How well do first-principles methods describe SrAl2O(BO3)2 (R-3c)?

Volume
- lab: 13.76 Å³/atom (diffraction)
- calculated, r2SCAN+rVV10: 13.84 Å³/atom
- calculated, HSE: 13.96 Å³/atom
- calculated, r²SCAN: 13.94 Å³/atom